| formula | space group | system | expt. | theory | remark | result |
|---|---|---|---|---|---|---|
| delafossite CuInO2 | - | uniaxial strain ε = -1% along [1-100] | unstrained CuInO2 (3-layer polytype, R-3m): highest zone-centre phonon 678 cm⁻¹ (powder, Raman) | SevenNet-l3i5+D3(BJ) (machine-learned potential) | without LO-TO splitting | highest zone-center phonon frequency 637 cm-1 |
| CaMnAl6 | P4/mmm | - | - | DFT-PBEsol | - | density 2.836 g/cm³; mean distance to the nearest neighbour 2.606 Å; lattice constant a 4.101 Å; lattice constant c 8.944 Å; mean distance from the Ca site to its 16 nearest neighbours 3.405 Å |
| Ti5Ir intermetallic | C2/m | - | - | r2SCAN+D3(BJ)-ATM | - | density of states within about 0.2 eV of the Fermi level 1.330 states/eV per atom |
| VMnIrNi intermetallic | Pmmm | - | - | RPA@PBEsol | doubtful: it includes the strain energy of another functional's geometry | formation energy -0.31 eV/atom |
| Co2WSi3 (cobalt tungsten silicide) | P-4m2 | +1.6% (001) biaxial strain | - | DFT-HSE06 | - | lattice constant a 3.893 Å; lattice constant c 5.330 Å; density 7.933 g/cm³; mean distance to the nearest neighbour 2.356 Å; shortest distance from Si to its first shell of neighbours 2.349 Å; longest distance from Si to its first shell of neighbours 2.369 Å |
| CoCrSb | Pnma | - | - | DFT-r2SCAN | doubtful | formation energy 0.19 eV/atom |
| AlAs3Ga3N | R3m | - | - | vdW-DF-cx | - | density of states within about 0.2 eV of the Fermi level 0.075 states/eV per atom |
| Co2GaIr2Mn2Si | P-4m2 | - | - | HISS | - | calculated band gap 0.00 eV |
| Y2Cr2C3 | C2/m | - | - | DFT-PBEsol | - | volume 13.1 Å³/atom |
| IrLaO6Sb | P-31c | - | - | BLYP | - | net magnetic moment 0.11 μB/atom |
| Pb3SnS4 | C2/c | -1% uniaxial strain along [001] | - | N12 | - | volume 25.7 Å³/atom |
| LiTaTe2 | P63/mmc | - | - | optB88-vdW | - | elastic constant C13 32.87 GPa; elastic constant C33 82.46 GPa; elastic constant C44 33.00 GPa; Poisson's ratio (Hill average) 0.241; longitudinal speed of sound in a polycrystal 3.602 km/s; transverse speed of sound in a polycrystal 2.103 km/s |